DFT results

crystal	symmetry	system	measured	method	remark	result
rhombohedral BiAlO3	R3c	V substituting for Al, 7.14% V	-	LDA	-	calculated widest gap near the Fermi level 2.287 eV; calculated gap between filled and empty levels 0.000 eV
gadolinium vanadium oxide (GdVO₄)	No. 141	-	-	r2SCANh	-	calculated widest gap near the Fermi level 4.222 eV; calculated gap between filled and empty levels 4.222 eV; largest spin moment on one atom 6.950 μB
KH₂CoPO₅	No. 31	Si replacing P (SiP), 1 in every 4 substituted	-	HISS	doubtful: the cell isn't fully relaxed	calculated widest gap near the Fermi level 2.976 eV; calculated gap between filled and empty levels 2.976 eV; net spin moment of the cell 13 μB; largest spin moment on one atom 3.222 μB
Ti2Ni2GeSi	R3m	Pt substituting for Ni (next to 1 Ge, 3 Si and 4 Ti), 1 in 8	-	DD-r2SCANH	-	calculated widest gap near the Fermi level 0.773 eV; calculated gap between filled and empty levels 0.773 eV
cadmium zinc sulfide (Cd₂ZnS₃)	No. 8	-	-	r2SCAN+D3(BJ)	-	calculated widest gap near the Fermi level 1.827 eV; calculated gap between filled and empty levels 1.827 eV
Mo₄SSe₂Te₅	No. 8	neutral Mo vacancy (VMo) (site 1 of 4), 24-atom host supercell	-	r2SCANh+SOC	-	calculated widest gap near the Fermi level 0.227 eV; calculated gap between filled and empty levels 0.227 eV
CdHgGeSe₄	No. 82	neutral Hg vacancy (VHg), 35-atom host supercell	-	r2SCAN	-	calculated widest gap near the Fermi level 0.589 eV; calculated gap between filled and empty levels 0.582 eV
CsTlIn2I4	P2/m	neutral I vacancy (next to 1 Cs, 3 In and 2 Tl), 32-atom cell	-	HSE06	-	calculated widest gap near the Fermi level 1.581 eV; calculated gap between filled and empty levels 0.525 eV; net spin moment of the cell 1 μB; largest spin moment on one atom 0.109 μB
MgCd3Zn2O6	Cm	neutral Cd-on-Zn antisite (site 1 of 2), 24-atom cell	-	HSE06	-	calculated widest gap near the Fermi level 1.748 eV; calculated gap between filled and empty levels 1.748 eV
pyrite-type GeN2	Pa-3	Au substituting for Ge, 1 in 8	-	CAM-B3LYP	doubtful: the run may have ended in a false, metastable or unconverged electronic or spin state	calculated widest gap near the Fermi level 2.092 eV; calculated gap between filled and empty levels 0.000 eV; net spin moment of the cell 0.250 μB; largest spin moment on one atom 0.112 μB
strontium tin oxide (Sr₂SnO₄)	No. 64	W replacing Sr (WSr), 1 in every 8 substituted	undoped Sr2SnO4 (Cmce): optical gap 4.6 eV (roughly, at an unstated temperature, by optical absorption)	HSE06	-	calculated widest gap near the Fermi level 2.335 eV; calculated gap between filled and empty levels 2.335 eV
Na2LaYSe4	P2/m	As substituting for Se (next to 1 La, 3 Na and 2 Y), 1 in 16	-	r2SCAN	-	calculated widest gap near the Fermi level 1.417 eV; calculated gap between filled and empty levels 0.434 eV
ScVP2O8	C2/m	-	-	r2SCAN	-	calculated widest gap near the Fermi level 1.135 eV; calculated gap between filled and empty levels 1.028 eV
Mg3CdSn2O8	C2/m	-	-	r2SCAN	-	calculated widest gap near the Fermi level 2.022 eV; calculated gap between filled and empty levels 2.022 eV
platinum selenide (PtSe₂)	-	Cl replacing Se (ClSe) in a sheet, doped with 4.17% chlorine	-	HSE06	-	calculated widest gap near the Fermi level 1.655 eV; calculated gap between filled and empty levels 0.000 eV
Cd3Hg4ZnTe8	Pm	neutral Cd vacancy (site 3 of 3), 32-atom cell	-	HSE06	-	calculated widest gap near the Fermi level 0.653 eV; calculated gap between filled and empty levels 0.000 eV
LiAgAl2Se4	I-42m	neutral Ag-on-Al antisite, 40-atom cell	-	HSE06	-	calculated widest gap near the Fermi level 2.413 eV; calculated gap between filled and empty levels 0.000 eV
copper aluminum telluride (CuAlTe₂)	No. 122	-	band gap 2.06 eV (chalcopyrite, 300 K)	HSE06	-	calculated widest gap near the Fermi level 2.221 eV; calculated gap between filled and empty levels 2.221 eV
AgNCO	P21/m	B substituting for N, 1 in 12	-	HSE06+D3(BJ)	-	calculated widest gap near the Fermi level 2.656 eV; calculated gap between filled and empty levels 1.233 eV
WMo₃S₃Te₅	No. 6	neutral Mo vacancy (VMo) (site 3 of 3), 24-atom host supercell	-	r2SCAN0	-	calculated widest gap near the Fermi level 0.974 eV; calculated gap between filled and empty levels 0.974 eV
LaCN₂F	No. 63	Ti replacing La (TiLa), 1 in every 6 substituted	-	HSE06	-	calculated widest gap near the Fermi level 3.113 eV; calculated gap between filled and empty levels 3.113 eV; net spin moment of the cell 1 μB; largest spin moment on one atom 0.834 μB
IrGeSe	No. 2	-	-	DSH	-	calculated widest gap near the Fermi level 1.325 eV; calculated gap between filled and empty levels 1.325 eV
MnBi2Se4	I41/amd	neutral H interstitial, 28-atom cell	-	RS-DDH	-	calculated widest gap near the Fermi level 0.929 eV; calculated gap between filled and empty levels 0.929 eV; net spin moment of the cell 1 μB; largest spin moment on one atom 4.343 μB
Sr3NBi	Pm-3m	-	band gap 0.89 eV (powder, diffuse reflectance)	HISS	-	calculated widest gap near the Fermi level 1.255 eV; calculated gap between filled and empty levels 1.255 eV
Ga₆P₂As₃Sb	No. 6	-	-	r2SCAN	-	calculated widest gap near the Fermi level 0.704 eV; calculated gap between filled and empty levels 0.704 eV
ThCdNAs	No. 166	neutral Cd-on-Th antisite defect (CdTh), 32-atom host supercell	-	HSE06	doubtful	calculated widest gap near the Fermi level 0.787 eV
CdAl₂S₃Se	No. 1	neutral S-on-Se antisite defect (SSe), 35-atom host supercell	-	DSH	-	calculated widest gap near the Fermi level 4.249 eV; calculated gap between filled and empty levels 4.249 eV
Ga₆AlBAs₈	No. 6	neutral As-on-Al antisite defect (AsAl), 64-atom host supercell	-	BEEF-vdW	doubtful	calculated widest gap near the Fermi level 0.314 eV
pyrite-type SiN₂	-	Pt replacing Si (PtSi), doped with 12.5% platinum	-	GFN1-xTB (tight binding)	doubtful	calculated widest gap near the Fermi level 3.704 eV
cadmium tin zinc oxide (Cd₂Sn₃ZnO₆)	No. 8	neutral Cd vacancy (VCd) (4-fold site), 24-atom host supercell	-	r2SCAN+D3(BJ)	-	calculated widest gap near the Fermi level 0.463 eV; calculated gap between filled and empty levels 0.463 eV
Sn₂As₂Te₅	No. 164	-	-	vdW-DF2	-	calculated widest gap near the Fermi level 0.324 eV; calculated gap between filled and empty levels 0.324 eV
HgZn2SSe2	Imm2	P substituting for Se (next to 2 Hg and 2 Zn), 1 in 10	-	HSE06	-	calculated widest gap near the Fermi level 1.302 eV; calculated gap between filled and empty levels 0.000 eV